Computed values

In experiments on InS (Pnnm), the smallest direct gap is 2.58 eV (orthorhombic, single crystal, 10 K, optical absorption). With DD-RSH-CAM, we obtain for orthorhombic InS a computed smallest direct gap of 2.269 eV.

With TPSS, we obtain for rhombohedral MgBa2B2O6 in R-3m a computed smallest direct gap of 5.096 eV.

Calculations on trigonal Bi2CN2O2 in P-3m1 (+2.4% biaxial strain in the (10-10) plane, other dimensions held) with rSCAN yield a computed smallest direct gap of 2.470 eV.

With mTASK, we obtain for HgCd3S3Te in R3m a computed smallest direct gap of 0.776 eV.

Calculations on monoclinic FeCrSr4O6 in C2/m (+1.6% uniaxial strain along [001], other dimensions held) with r²SCAN yield a computed smallest direct gap of 0.737 eV.

Measurements on unstrained CdO (Fm-3m) find a smallest direct gap of 2.28 eV (100 K, thermoreflectance). With r²SCAN, we obtain for cubic CdO in Fm-3m (-1.5% uniaxial strain along [001]) (remark: doubtful: the gap is so narrow that the bands may be crossed or inverted) a computed smallest direct gap of 1.460 eV.

With GW (G0W0@r2SCAN), we obtain for triclinic AlHgBr4 in P-1 a computed smallest direct gap of 4.466 eV.

With HSE06+D3, we obtain for monoclinic C16H11BrO in P2_1/c (at 1 GPa) a computed smallest direct gap of 2.664 eV and a hole mass (harmonic mean over directions) of 3.434 m_e.

With HSE06, we obtain for cubic HfAg2SO6 in Fm-3m a computed smallest direct gap of 4.342 eV and a hole mass (harmonic mean over directions) of 2.381 m_e.

Calculations on orthorhombic Ge2TiSiO8 in Pmmm with vdW-DF3-opt2 yield a computed smallest direct gap of 1.321 eV.

With r²SCAN, we obtain for monoclinic ZnBeSe2 in Cm (+1.6% uniaxial strain along [010]) a computed smallest direct gap of 3.045 eV.

Calculations on tetragonal ordered Ge0.5Si0.5O2 in I4_1md (+3% biaxial strain in the (001) plane) with HSE06 yield a computed smallest direct gap of 4.961 eV.

With LDA, we obtain for triclinic C7H7IN2Te in P-1 (at 2 GPa) a computed smallest direct gap of 2.303 eV.

With HSE06@PBE, we obtain for KYCl2Br2 in R3m a computed smallest direct gap of 5.659 eV.

With r²SCAN, we obtain for HfGeSi2O8 in P3 a computed smallest direct gap of 5.263 eV.

With BLYP+D3, we obtain for triclinic HgCdMg4Te6 in P1 a computed smallest direct gap of 1.586 eV.

With LDA, we obtain for orthorhombic TiLa2GeO7 in Cmc2_1 a computed smallest direct gap of 2.601 eV.

Calculations on PbCu3InS4 in Ama2 (on the lattice of BaCu3InS4) with r²SCAN yield a computed smallest direct gap of 0.993 eV.

As measured, unstrained Al2SiO5 (kyanite, P-1) has a band gap of 9.4 eV (300 K, normal-incidence specular reflectance). With GW (G0W0@HSE06), we obtain for kyanite (Al2SiO5) in P-1 (+1.5% uniaxial strain along [010]) a computed smallest direct gap of 9.201 eV.

Calculations on rhombohedral ordered GeS0.25Te0.75 in R3m with HSE06 (remark: doubtful) yield a computed smallest direct gap of 0.305 eV.

Calculations on rhombohedral Be2Cd3Se4Te in R3m with HSE06 yield a computed smallest direct gap of 0.922 eV.

With HSE06@PBE, we obtain for triclinic Rb4SiO4 in P-1 (-3% uniaxial strain along [100]) a computed smallest direct gap of 4.480 eV.

With evGW@r2SCAN, we obtain for orthorhombic Al4Se4TeS in Pmm2 (-1.5% biaxial strain in the (100) plane) a computed smallest direct gap of 4.051 eV.

With TASK, we obtain for monoclinic MgAg2SiSeTe3 in Cm a computed smallest direct gap of 1.764 eV.